La2Fe2O3S2 (I4/mmm): theory against experiment

Lattice constant a. Calculations give 4.026 Å with r2SCAN meta-GGA and 3.941 Å with DFT (PBEsol). Measurements give 4.044 Å (anti-Sr2MnO2Mn2Sb2 type, tetragonal, 300 K, powder X-ray diffraction) and 4.042 Å (powder XRD).

Lattice constant c. Calculations give 17.62 Å with DFT (PBEsol) and 17.99 Å with r2SCAN meta-GGA. Experiment gives 17.895 Å (body-centred tetragonal layered oxychalcogenide, 300 K, neutron powder diffraction), 17.879 Å (anti-Sr2MnO2Mn2Sb2 type, tetragonal, 300 K, powder X-ray diffraction) and 17.824 Å (anti-Sr2MnO2Mn2Sb2 type, tetragonal, 1.8 K, neutron powder diffraction).